Simulation summary

At the DFT-LDA level, monoclinic InSc3N4 (space group C2/m) ((001) biaxial strain, ε = -1%) shows a hole mass (harmonic mean over directions) of 0.567 m_e.

At the r²SCAN level, wurtzite InP shows a transverse speed of sound in a polycrystal of 2.698 km/s and an elastic Debye temperature of 303.3 K. In the lab, InP (F-43m) shows a transverse speed of sound of 3.08 km/s and a Debye temperature of 425 K (quoted as acoustic-phonon Debye temperature, approximate).

At the PBE+D3(BJ) level, trigonal WNbS3Se (space group P3m1) shows a density of 6.708 g/cm³, a mean distance to the nearest neighbour of 2.457 Å, a lattice constant a of 3.253 Å, a lattice constant c of 12.21 Å and a mean distance from the Nb site to its 6 nearest neighbours of 2.509 Å.

According to r²SCAN, monoclinic InSe (space group C2/m) (remark: doubtful: it includes the strain energy of another functional's geometry) has a formation energy of -0.63 eV per atom. When InSe (R3m) is measured, the formation enthalpy is -118 kJ/mol, or -0.611 eV per atom (at 298 K).

According to MACE-MPA-0 (machine-learned potential), orthorhombic Cu2SiP2 (space group Pmmm) (under 20 GPa pressure) has a volume of 13.0 Å³ per atom.

According to MACE-MPA-0 (machine-learned potential), La2CrNiO6 (space group R-3) has a volume of 12.1 Å³ per atom.

According to GGA-PBEsol, tetragonal PdCs2I6 (space group I4/mmm) ((001) biaxial strain, ε = -0.5%) has a strain normal to the (001) plane of 0.117 %.

According to PBE0@PBE, rhombohedral MoSeTe (space group R3m) has a computed smallest direct gap of 2.638 eV.

At the GGA-PBEsol level, rhombohedral FeRuBi2O6 (space group R3) ((0001) biaxial strain, ε = -1%) shows a strain normal to the (0001) plane of 1.998 %.

According to DFT-LDA, cubic CuNi2Ga (space group Fm-3m) (in the unit cell of TiNi2Cu) has a density of states within about 0.2 eV of the Fermi level of 0.600 states/eV per atom, a mean Fermi velocity of 4.785 10⁵ m/s and a largest spin moment on one atom of 0.000 μB.

At the PBE+D3(BJ) level, orthorhombic ScHS2 (space group Cmc2_1) shows an electron effective mass of 0.68 electron masses.

According to PW91, rhombohedral KHV2O6 (space group R3) (remark: doubtful) has a hole mass (harmonic mean over directions) of 4.281 m_e.